First-principles data

* magnesium ferrite in Imma, orthorhombic: rev-vdW-DF2 ΔE_f -1.85 eV atom⁻¹; vs experiment: MgFe2O4 (Fd-3m): formation enthalpy = -341.4 kcal/mol (298 K)
* skutterudite rhodium triantimonide: revPBE+D3 aggregate shear modulus 56.2 GPa, isotropic Young's modulus 142 GPa, orientation-averaged Poisson's ratio 0.267, elastic stiffness constant C11 197 GPa, elastic stiffness constant C12 54.6 GPa, elastic stiffness constant C13 54.6 GPa
* hexagonal close-packed ruthenium metal: PBE+D3 B_0 336 GPa; vs experiment: bulk modulus = 320 GPa
* mercury thioindate thiospinel, on the r2SCAN structure: an optimally tuned hybrid with spin-orbit coupling calculated band gap 1.54 eV; vs experiment: band gap = 1.67 eV (10 K, optical transmission)
* monoclinic Berthollet's salt in P21/m, monoclinic: r²SCAN0 calculated band gap 8.43 eV; vs experiment: band gap = 8.0 eV (reflection and photoemission yield spectra)
* skutterudite CeFe4P12: HSEsol net magnetic moment μ 0.00 μB per atom
* zinc chromite in Fd-3m, cubic, on the r2SCAN+U structure: HSE06 calculated smallest direct band-gap energy E_g,dir 4.59 eV
* α-manganese monoarsenide in P63/mmc, hexagonal: r²SCAN+D4 net magnetic moment μ 1.81 μB per atom; vs experiment: saturation moment per atom = 1.7 μB (NiAs type)
* Co3Al2Si3O12 in Ia-3d, cubic: revPBE+D3 (remark: D3 may have made this false) aggregate shear modulus 87.6 GPa, isotropic Young's modulus 225 GPa, orientation-averaged Poisson's ratio 0.283, elastic stiffness constant C11 292 GPa, elastic stiffness constant C12 112 GPa, elastic stiffness constant C13 112 GPa
* MnNi in P4/mmm, tetragonal: optB88-vdW average volume per atom 11.6 Å³/atom; vs experiment: volume = 11.89 Å³/atom (diffraction)
* skutterudite cobalt triantimonide: r2SCAN cohesive energy per atom 3.21 eV atom⁻¹
* Mo5Ge3 in P63/mcm, hexagonal: MS2 net magnetic moment μ 0.00 μB per atom